First-principles data

Crystal	Space group	System	Theory	Remark	Result	expt.
NbCoSi	F-43m	+1.5% uniaxial strain along [111]	DFT-LDA	-	volume 14.2 Å³ per atom	-
rock-salt aluminum nitride	-	-	r²SCAN	-	volume 8.2 Å³ per atom	AlN (P63mc): volume 10.43 Å³/atom (diffraction)
ordered Mg₀.₅Cd₀.₅S₀.₂₅Se₀.₇₅	P3m1	-	HSE	-	energy of formation -1.10 eV per atom	-
ordered WS₀.₅TeSe₀.₅	Cm	-	rVV10	doubtful: it relaxed to a cell whose proportions differ from the given one's by over 8%	bulk modulus 47 GPa	-
Lu₂BiAsO₈	C2	ε_biax = +1.2% in the (001) plane	GGA-PBEsol	doubtful: the cells may differ in a second way, such as a distortion that only some of them made, so their differences needn't come from the stated change	lowest optical phonon at the zone centre (negative if imaginary) 70.04 cm⁻¹; mean electronic relative permittivity 5.332	-
PdNi₂Zn	P4/mmm	-	BLYP	-	energy of formation -0.15 eV per atom	-
zinc-blende indium bismuthide	-	-	GGA-PBEsol	-	highest zone-centre vibration of the computed cell 141.2 cm⁻¹; Poisson's ratio (Hill average) 0.322; longitudinal speed of sound in a polycrystal 2.788 km/s; transverse speed of sound in a polycrystal 1.427 km/s; elastic Debye temperature 141.6 K	InBi (P4/nmm): Debye temperature 139.8 K (calorimetric, low-temperature specific heat)
strontium peroxide	Cmcm	-	BLYP	-	volume 18.3 Å³ per atom	SrO2 (I4/mmm): volume 13.76 Å³/atom (diffraction)
Rb2Sb2SSe3	P1	-	GGA-PBEsol	-	mean electronic relative permittivity 5.947; long-wavelength refractive index (mean over directions) 2.439	-
AgCu	I4₁/amd	-	GGA-PBEsol	-	elastic constant C13 121.6 GPa; elastic constant C33 176.0 GPa; elastic constant C44 53.83 GPa; Drude plasma energy (mean over directions) 9.043 eV; Drude plasma energy (in the basal plane) 9.033 eV; Drude plasma energy (along c) 9.062 eV	-
BaSbO₃	R3̄	-	vdW-DF2	-	elastic constant C11 139.5 GPa; elastic constant C12 120.1 GPa; elastic constant C13 69.94 GPa; elastic constant C33 179.6 GPa; elastic constant C44 33.19 GPa	-
Zr₆Zn₂P	P6̄2m	-	GGA-PBEsol	-	volume 19.2 Å³ per atom	-
Ir₂ZnGe	Fm3̄m	-	SOGGA	-	bulk modulus 256 GPa	-
Ga₂InN₂Sb	Cm	-	HSE12s	doubtful: it relaxed to a cell whose proportions differ from the given one's by over 8%	density of states within about 0.2 eV of the Fermi level 0.138 states/eV per atom	-
Cu₂InBS₄	I4̄	-	HSE	-	calculated band gap 2.47 eV	-
RuRhPt₂	P4/mmm	-	GGA-PBEsol	-	elastic constant C13 236.7 GPa; elastic constant C33 446.2 GPa; elastic constant C44 183.2 GPa; Poisson's ratio (Hill average) 0.294; longitudinal speed of sound in a polycrystal 5.368 km/s; transverse speed of sound in a polycrystal 2.898 km/s	-